Computed values

Ga5Al7O17 in Cm, (11-2) surface; r2SCAN (remark: perhaps lowered by a distortion); specific surface energy: 1.24 J m-2
Fe7Ni5 in Cmmm; r2SCAN; formation energy from the elements: -0.04 eV atom⁻¹
AlVO4 in P-1, gap: HSE06, wavelength: 248, period: 100, width: 30, height: 150; r2SCAN with the gap of HSE06, with independent particles; n_film(248 nm): 2.30; Im(ñ) of the film at 248 nm: 1.48
GeSbTe in P-3m1; HSE06; calculated energy gap: 0.00 eV
CdInGeAsSeBr2 in P3m1; r2SCANh; calculated energy gap: 1.48 eV
SnTe3O8 in Ia-3; r2SCAN; magnetization M: 0.00 μB/atom
K3As4OBr2Cl4F7 in P1; HSE06, of the electrons alone, at long wavelengths; linear birefringence: 0.202; refractive index n: 1.591
Gd2Ta2O5N2 in I4_122; Meep, on r2SCAN with the gap of HSE06; wire grid polarizer contrast ratio at 193 nm: 37.6 dB; 193 nm transmittance as a wire-grid polarizer: 27 %
Zr(SeO3)2 in Pa-3; r2SCAN+rVV10; mass per unit volume: 3.72 g/cm3; cohesion energy: 4.96 eV atom⁻¹; vs observed: Zr(SeO3)2 (phase not stated): density 4.3 g/cm³
SrCaSnSiO4I2 in P-1; r2SCAN; mass per unit volume: 4.21 g/cm3; energy relative to the most stable decomposition products: 30 meV/atom; cohesion energy: 5.04 eV atom⁻¹
Ac3Au3As4 in I-43d; r2SCAN, Reuss's bound at 300 K; bulk modulus in the Reuss approximation at T = 300 K from the r2SCAN meta-GGA: 72.7 GPa
AlB2-type UB2; r2SCAN; mass per unit volume: 12.90 g/cm3; energy relative to the most stable decomposition products: -128 meV/atom; cohesion energy: 6.55 eV atom⁻¹; DOS at the Fermi level: 0.66 per eV per atom; vs observed: density 12.69 g/cm³ (hexagonal, theoretical (X-ray) density), cohesive energy 6.22 eV per atom (derived from the formation enthalpy)
Bi6WO12 in R-3, temperature: 900, bands: hse06, carriers: electrons, doping: 19; strained cells' levels (r2SCAN, without spin-orbit coupling); CBM deformation potential E_def: 0.6 eV
Sc2AlSi2 in P4/mbm, (110) slab; PBEsol; specific surface energy: 1.57 J m-2
AgGaSi2As4 in I-4; HSE06 with spin-orbit coupling; calculated energy gap: 0.82 eV
2H-WSe2 in P6_3/mmc, temperature: 300; HSE06+D3; c-axis κ_l at T = 300 K obtained by solving the BTE at the HSE06 level: 6.66 W/m·K; vs observed: thermal conductivity 2.45 W/(m K) (along c, 295 K, time-domain thermoreflectance)